DFT (LDA) predicts that InBN<sub>2</sub> [Cm, No. 8] (+3% uniaxial strain along [010]) has a mean atomic volume of 11.3 Å3/atom.

CHGNet 0.3.0 (machine-learned potential) gives Co<sub>6</sub>HfZr<sub>2</sub>Si<sub>6</sub> [C2/m, No. 12] (-0.8% biaxial strain in the (001) plane) a mean atomic volume of 13.4 Å3/atom.

PET-OMat-S (machine-learned potential) gives Ta<sub>2</sub>TiVC<sub>4</sub> [Pmmm, No. 47] a mean atomic volume of 10.5 Å3/atom.

PET-MAD-S 1.6+D3(BJ) (machine-learned potential) predicts that wurtzite InSb [P63mc] has a mean atomic volume of 34.4 Å3/atom. Measurements on InSb (F-43m) find a volume of 33.85 Å³/atom (diffraction).

optB86b-vdW gives GaGe [F-43m, No. 216] a mean atomic volume of 23.6 Å3/atom.

DFT-PBEsol gives InScSe3 [P63/mmc] a mean atomic volume of 26.2 Å3/atom.

DFT-PBE gives CuPt-ordered Ga2AsSb [R3m] a mean atomic volume of 26.9 Å3/atom.

MACE-MPA-0 (machine-learned potential) gives InGa<sub>2</sub>N<sub>3</sub> [P3m1, No. 156] a mean atomic volume of 13.0 Å3/atom.

DFT-PBE gives Cu<sub>3</sub>Al<sub>3</sub>N<sub>2</sub>F<sub>6</sub> [P-4m2, No. 115] (at 2 GPa) a mean atomic volume of 10.6 Å3/atom.

DFT-PBEsol gives TiSb [P63/mmc] (started as wurtzite) a mean atomic volume of 26.0 Å3/atom. In experiments on it, the volume is 22.91 Å³/atom (diffraction).

DFT-PBE predicts that PbSiGe<sub>2</sub> [P-4m2, No. 115] (P222 order) has a mean atomic volume of 27.1 Å3/atom.

rigid-ion Morse (force field) predicts that Zr<sub>6</sub>TiGeO<sub>16</sub> [C2, No. 5] (-2.4% biaxial strain in the (001) plane) has a mean atomic volume of 11.1 Å3/atom.

MACE-MPA-0 (machine-learned potential) predicts that Ru<sub>3</sub>IrO<sub>8</sub> [Cmmm, No. 65] (+2% biaxial strain in the (010) plane) has a mean atomic volume of 11.3 Å3/atom.

DFT-PBEsol predicts that Lu<sub>2</sub>ScAlO<sub>6</sub> [P4/mmm, No. 123] has a mean atomic volume of 11.0 Å3/atom.

PET-OMat-S (machine-learned potential) predicts that rock-salt PbTe [Fm-3m, No. 225] (-1% biaxial strain in the (001) plane) has a mean atomic volume of 34.9 Å3/atom. In experiments on unstrained PbTe (Fm-3m), the volume is 33.60 Å³/atom (diffraction).

RPBE predicts that LaPd2As2 [I4/mmm] has a mean atomic volume of 20.4 Å3/atom.

DFT (LDA) gives CdMnTe<sub>2</sub> [P4/mmm, No. 123] (remark: not the ground state) a mean atomic volume of 24.9 Å3/atom.

DFT-PBE predicts that Hf<sub>5</sub>Al<sub>2</sub>C<sub>3</sub> [R-3m, No. 166] (+1% biaxial strain in the (0001) plane) has a mean atomic volume of 16.2 Å3/atom.

DFT-PBE gives AlGaP2 [P3m1] a mean atomic volume of 21.1 Å3/atom.

DFT-PBE gives Al2PAs [R3m] (+2.25% biaxial strain in the (11-20) plane) a mean atomic volume of 22.9 Å3/atom.

PET-MAD-S 1.6 (machine-learned potential) gives PdNiGe<sub>2</sub> [Pmn2<sub>1</sub>, No. 31] (+0.5% uniaxial strain along [100]) a mean atomic volume of 14.8 Å3/atom.

DFT (r2SCAN) gives paraelectric LiNbO<sub>3</sub> a mean atomic volume of 10.6 Å3/atom. Experiment gives LiNbO3 (R-3c) a volume of 10.29 Å³/atom (diffraction).

PET-OMAD-S (machine-learned potential) predicts that ZnSiN<sub>2</sub> [R3m, No. 160] (+3% biaxial strain in the (10-10) plane) has a mean atomic volume of 10.9 Å3/atom.

DFT-PBEsol gives ordered Cd<sub>0.8</sub>Hg<sub>0.2</sub>Se [P3m1, No. 156] (P3m1 order with 10% unlike pairs) a mean atomic volume of 28.4 Å3/atom.